First-principles data

MnNi5Ga4 in P4/mmm | PBEsol | density: 8.804 g/cm³ | mean distance to the nearest neighbour: 2.480 Å | lattice constant a: 2.896 Å | lattice constant c: 14.11 Å | mean distance from the Ni site to its first shell of neighbours: 2.575 Å
Al5Ag in Pmma | r2SCAN | density: 4.098 g/cm³ | mean distance to the nearest neighbour: 2.726 Å | lattice constant a: 8.900 Å | lattice constant b: 2.858 Å | lattice constant c: 7.734 Å | mean distance from the Ag site to its 11 nearest neighbours: 2.789 Å
Y4SiGeTe2 in Imma, Imma order with 46% unlike pairs | r2SCAN | density: 5.340 g/cm³ | mean distance to the nearest neighbour: 2.965 Å | lattice constant a: 8.547 Å | lattice constant b: 8.559 Å | lattice constant c: 12.10 Å
LaYO3 in R-3, rhombohedral, R-3 order with 50% unlike pairs | HSE06 | density: 5.739 g/cm³ | mean distance to the nearest neighbour: 2.306 Å | lattice constant a: 5.991 Å | lattice constant c: 30.81 Å
Ta3TiW2Pt2 in I4mm, tetragonal | r2SCAN | density: 16.97 g/cm³ | mean distance to the nearest neighbour: 2.764 Å | lattice constant a: 4.608 Å | lattice constant c: 12.43 Å | mean distance from the W site to its 14 nearest neighbours: 2.951 Å
ordered Cd0.5Hg0.5SnS2 in I-42m, tetragonal | r2SCAN | density: 4.746 g/cm³ | mean distance to the nearest neighbour: 2.627 Å | lattice constant a: 6.096 Å | lattice constant c: 12.78 Å | mean distance from the Sn site to its 4 nearest neighbours: 2.793 Å
LaCo2Ge2 in I4/mmm, tetragonal | PBEsol | density: 8.074 g/cm³ | mean distance to the nearest neighbour: 2.492 Å | lattice constant a: 3.997 Å | lattice constant c: 10.35 Å | mean distance from the La site to its 16 nearest neighbours: 3.211 Å [measured: a = 4.11, c = 10.26 Å (powder X-ray diffraction)]
ordered Pb3ZnTe0.5S0.5Se3 in I4mm, tetragonal | r2SCAN | density: 7.513 g/cm³ | mean distance to the nearest neighbour: 2.770 Å | lattice constant a: 6.114 Å | lattice constant c: 23.74 Å | mean distance from the Zn site to its 6 nearest neighbours: 2.898 Å